{"formula": "BiSbSeTe₂", "sg": "C2/m, monoclinic", "case": "ultrathin sheet, thickness 1 layer", "xc": "PET-OMAD-S (machine-learned potential)", "remark": "doubtful: it includes the strain energy of another functional's geometry", "ΔH_f [eV/atom]": -0.22}
{"formula": "Mo₂CoPtSi₈", "sg": "P2/m, monoclinic", "xc": "LDA", "ΔH_f [eV/atom]": -0.26}
{"formula": "NiAl", "sg": "C2/m, monoclinic", "xc": "r2SCAN", "ΔH_f [eV/atom]": -0.44, "lab value": "NiAl (β, Pm-3m): formation enthalpy = -118.5 kJ/mol"}
{"formula": "Ru₂IrNiSi₈", "sg": "P2/m, monoclinic", "xc": "PBEsol", "ΔH_f [eV/atom]": -0.43}
{"formula": "CdHgS₂", "sg": "R3m, rhombohedral", "xc": "PBE", "remark": "doubtful", "ΔH_f [eV/atom]": -0.42}
{"formula": "Pb2Si3Ge5", "sg": "Imm2", "xc": "LDA", "ΔH_f [eV/atom]": 0.14}
{"formula": "Cs2Pb2BrCl5", "sg": "I4/mmm", "xc": "PBE+D3(BJ)", "ΔH_f [eV/atom]": -1.65}
{"formula": "Al₂SiO₅", "sg": "Cmcm, orthorhombic", "xc": "LDA", "ΔH_f [eV/atom]": -3.28, "lab value": "Al2SiO5 (sillimanite, Pnma): formation enthalpy = -2585.8 kJ/mol, or -3.35 eV/atom (298.15 K)"}
{"formula": "FePt2Ni", "sg": "P4/mmm", "xc": "PBE", "ΔH_f [eV/atom]": -0.18}
{"formula": "CdZnGeS₄", "sg": "Imma, orthorhombic", "xc": "PBEsol+D3", "ΔH_f [eV/atom]": -0.64}
{"formula": "pyrite-type OsSe₂", "xc": "PBE", "remark": "doubtful: it includes the strain energy of another functional's geometry", "ΔH_f [eV/atom]": -0.16, "lab value": "formation enthalpy = -28.7 kcal/mol, or -0.415 eV/atom (298 K)"}
{"formula": "InGaAl₂O₆", "sg": "Cm, monoclinic", "xc": "SCAN", "remark": "doubtful: it includes the strain energy of another functional's geometry", "ΔH_f [eV/atom]": -2.53}
{"formula": "La₂GaAlO₆", "sg": "R-3, rhombohedral", "xc": "LDA", "ΔH_f [eV/atom]": -3.44}
{"formula": "InGaP₂", "sg": "P3m1, trigonal", "xc": "WC", "remark": "doubtful: it includes the strain energy of another functional's geometry", "ΔH_f [eV/atom]": -0.27}
{"formula": "GeSiCSn", "sg": "P3m1, trigonal", "xc": "PBE", "ΔH_f [eV/atom]": 0.39}
{"formula": "PbSnSTe", "sg": "R3m, rhombohedral", "xc": "revTPSS", "remark": "doubtful: it includes the strain energy of another functional's geometry", "ΔH_f [eV/atom]": -0.41}
{"formula": "LaScYSbO₆", "sg": "R3, rhombohedral", "xc": "SevenNet-0 (machine-learned potential)", "ΔH_f [eV/atom]": -2.87}
{"formula": "phenacite-type Ge₃N₄", "xc": "PBE", "remark": "doubtful: it includes the strain energy of another functional's geometry", "ΔH_f [eV/atom]": -0.03, "lab value": "Ge3N4 (phase not stated): formation enthalpy = -65.3 kJ/mol (298 K)"}
{"formula": "PtNiSi₂", "sg": "Pmn2₁, orthorhombic", "xc": "PBE", "ΔH_f [eV/atom]": -0.56}
{"formula": "In₂Hf₂O₇", "sg": "C2/m, monoclinic", "xc": "MACE-MPA-0+D3(BJ) (machine-learned potential)", "ΔH_f [eV/atom]": -2.70}
{"formula": "GaP", "xc": "LDA", "remark": "doubtful: it includes the strain energy of another functional's geometry", "ΔH_f [eV/atom]": -0.43, "lab value": "formation enthalpy = -24.4 kcal/mol (sphalerite, 298 K, dissociation pressure)"}
{"formula": "Ta₂NbAlCN₃", "sg": "Pmm2, orthorhombic", "xc": "PBEsol", "remark": "doubtful: it includes the strain energy of another functional's geometry", "ΔH_f [eV/atom]": -0.96}
{"formula": "GeC4Si3", "sg": "P3m1", "xc": "SevenNet-0 (machine-learned potential)", "ΔH_f [eV/atom]": 0.11}
{"formula": "Sn₂SiGeO₈", "sg": "Pmmm, orthorhombic", "xc": "SevenNet-0+D3(BJ) (machine-learned potential)", "ΔH_f [eV/atom]": -1.88}
{"formula": "orthorhombic Sb₂Se₃", "sg": "Pnma, orthorhombic", "xc": "r2SCAN+D3(BJ)", "ΔH_f [eV/atom]": -0.29, "lab value": "formation enthalpy = -128 kJ/mol (at 298.15 K, by direct synthesis calorimetry)"}
{"formula": "CoNiGeSi", "sg": "Pmc2₁, orthorhombic", "xc": "PBE", "remark": "doubtful: it includes the strain energy of another functional's geometry", "ΔH_f [eV/atom]": -0.28}
{"formula": "Ga₅PAs₂Sb₂", "sg": "R3m, rhombohedral", "xc": "LDA", "remark": "doubtful: it includes the strain energy of another functional's geometry", "ΔH_f [eV/atom]": -0.22}
{"formula": "LaLu₃O₄Cl₄", "sg": "I4mm, tetragonal", "xc": "r2SCAN", "remark": "doubtful: it includes the strain energy of another functional's geometry", "ΔH_f [eV/atom]": -3.35}
{"formula": "Ta₂NbV₃N₆", "sg": "P-6, hexagonal", "xc": "r2SCAN", "remark": "doubtful: it includes the strain energy of another functional's geometry", "ΔH_f [eV/atom]": -1.30}
{"formula": "GaAlNAs", "sg": "P3m1, trigonal", "xc": "LDA", "remark": "doubtful: it includes the strain energy of another functional's geometry", "ΔH_f [eV/atom]": -0.56}
{"formula": "CaMgCo4S8", "sg": "F-43m", "xc": "PBEsol", "ΔH_f [eV/atom]": -0.74}
{"formula": "YGaAlN3", "sg": "Cm", "xc": "SevenNet-0 (machine-learned potential)", "ΔH_f [eV/atom]": -0.97}